Simulation summary

DFT (PBEsol) run on Cu5Pd4 [Immm] finished: atomic volume = 12.9 Å^3/atom
MACE-MPA-0+D3(BJ) (machine-learned potential) run on vanadium monotelluride [Cmcm], +2% biaxial strain in the (001) plane finished: atomic volume = 20.7 Å^3/atom; vs lab value: unstrained VTe (P63/mmc): volume 20.61 Å³/atom (diffraction)
DFT (PBEsol) run on BCRu [P21/m] finished: atomic volume = 8.7 Å^3/atom
r2SCAN meta-GGA run on GaB4AsSb4 [Cm], -3.6% biaxial strain in the (001) plane finished: atomic volume = 18.1 Å^3/atom
DFT (PBEsol) run on AgLiWO4 [C2], I-4 order finished: atomic volume = 15.6 Å^3/atom
PET-MAD-S 1.6 (machine-learned potential) run on Li4SSe3Te4Y4 [Pm] finished: atomic volume = 26.3 Å^3/atom
DFT (PBEsol) run on TlCoCl3 [P63/mmc], spins parallel finished: atomic volume = 22.5 Å^3/atom
DFT (PBEsol) run on AlLaO6Pt [P312], -3% biaxial strain in the (10-10) plane finished: atomic volume = 12.4 Å^3/atom
rMS-RPBEl run on Ga6Sr [P4/mmm] finished: atomic volume = 21.1 Å^3/atom
HSE06 hybrid DFT run on CN4OZr6 [C2], +1.5% biaxial strain in the (001) plane finished: atomic volume = 12.3 Å^3/atom
PET-OMAD-S+D3(BJ) (machine-learned potential) run on C10H10Br2O2 [Cc] finished: atomic volume = 10.6 Å^3/atom; vs lab value: volume 11.84 Å³/atom (295 K, diffraction)
r2SCAN+SOC run on BiCZr6 [R-3] finished: atomic volume = 21.4 Å^3/atom